Simulation summary

compound, symmetry, case, theory, remark, result, measured
Cd₅ZnS₂Se₄, R3, -, r2SCAN, -, density 5.243 g/cm³; mean distance to the nearest neighbour 2.507 Å; lattice constant a 7.327 Å; lattice constant c 20.59 Å; mean distance from Cd to its 4 nearest neighbours 2.619 Å; mean distance from Zn to its 4 nearest neighbours 2.437 Å, -
SnTiSrBaO₆, Pmmm, -, LDA+U, -, calculated band gap 2.54 eV, -
hafnium titanate, -, "(100) slab, about 12 Å thick (on the ordered crystal's own axes)", PBE, -, electron affinity 3.72 eV, -
MoNbTe4, P-6m2, "neutral Te-on-Mo antisite, 24-atom cell", rev-vdW-DF2, -, mean outward shift of the defect site's first shell of neighbours 0.214 Å; largest shift of a host atom 0.214 Å, -
Zn-Zr compound ZnZr₂, Fmmm, -, PBE, -, lattice constant a 4.651 Å; lattice constant b 4.657 Å; lattice constant c 11.38 Å; density 6.681 g/cm³; mean distance to the nearest neighbour 2.930 Å; mean distance from Zn to its 12 nearest neighbours 3.051 Å, -
Hf₅S₆Se₄, P3m1, -, HSE06@PBE, -, calculated widest gap near the Fermi level 0.887 eV; calculated gap between filled and empty levels 0.887 eV, "HfS1.2Se0.8 (alloy, CdI2-type layered hexagonal, P-3m1): band gap 1.66 eV (300 K, optical absorption)"
NbSiAs, P4/nmm, "As-site Al, 1 in 8", r2SCAN, -, density of states within about 0.4 eV of the Fermi level 0.247 states/eV per atom, -
TaNb3P2N2, Pm, -, revTPSS, doubtful: it includes the strain energy of another functional's geometry, energy of mixing from TaNb3N4 and TaNb3P4 in the Pmm2 structure 144.7 meV/atom, -
L10 PtPd, P4/mmm, "neutral antisite Pt on the Pd sublattice, 32-atom cell", PBE, doubtful, density of states within about 0.4 eV of the Fermi level 1.559 states/eV per atom, -
copper aluminum gallium sulfide Cu₂AlGaS₄, I4̄, "neutral antisite Cu on the Al sublattice, 32-atom cell, from the pure elements", MACE-MPA-0 (machine-learned potential), -, formation energy 2.19 eV, -
zinc mercury telluride Zn₃HgTe₄, P4̄3m, -, RPBE, -, volume 33.3 Å³/atom, -
W-Mo compound W₃Mo₂, C2/m, "(110) slab, 12.6 Å film", PBEsol, -, density of states within about 0.2 eV of the Fermi level 0.736 states/eV per atom, -